PBEsol gives ZnCd2Pt [#123] ([001] axis strained uniaxially by -1%) a cell volume per atom of 17.2 A^3/atom.
LDA predicts that K4HgP2 [R-3m] has a cell volume per atom of 33.0 A^3/atom. In the lab, it shows a volume of 35.78 Å³/atom (diffraction).
PET-OMat-S (machine-learned potential) predicts that RuMoWO9 [#99] has a cell volume per atom of 13.8 A^3/atom.
SevenNet-0 (machine-learned potential) gives GeSnO4 [Cmmm] a cell volume per atom of 11.1 A^3/atom.
PBE gives NiCo2RuSi8 [#160] (-1% equibiaxial strain in (10-10)) a cell volume per atom of 13.4 A^3/atom.
AM05 predicts that cubic lead hafnium oxide has a cell volume per atom of 13.8 A^3/atom. Measurements on PbHfO3 (Pbam) find a volume of 14.10 Å³/atom (100 K, diffraction).
PET-OMat-S (machine-learned potential) gives β-PtO2 [Pnnm] (-2.4% biaxial strain in the (001) plane) a cell volume per atom of 10.7 A^3/atom.
PBEsol gives calcium dihydride [#225] a cell volume per atom of 12.9 A^3/atom. As measured, CaH2 (Pnma) has a volume of 12.25 Å³/atom (150 K, diffraction).
PET-OMAD-S (machine-learned potential) predicts that In2B2P3Sb [#35] has a cell volume per atom of 19.1 A^3/atom.
vdW-DF2 predicts that CuLiS2 [#58] (-4.5% equibiaxial strain in (010)) has a cell volume per atom of 17.7 A^3/atom.
PBE predicts that Zn3Ge3P4F4 [#44] (P = 3 GPa) has a cell volume per atom of 17.3 A^3/atom.
PBE gives LaSrRbTeO6 [#216] a cell volume per atom of 16.0 A^3/atom.
PBE gives AuIrNdSi3 [#187] a cell volume per atom of 17.6 A^3/atom.
PET-MAD-S 1.6 (machine-learned potential) gives Sr2LaTaAs4 [C2/m] (+1% uniaxial strain along [010]) a cell volume per atom of 26.4 A^3/atom.
PET-MAD-S 1.6 (machine-learned potential) predicts that Au4N3F3 [C2] has a cell volume per atom of 14.7 A^3/atom.
GFN1-xTB (tight binding) predicts that CoPtNi2Si4 [Pm] (+2.4% biaxial strain in the (001) plane) (remark: doubtful: it relaxed to a cell whose proportions differ from the given one's by over 8%) has a cell volume per atom of 14.3 A^3/atom.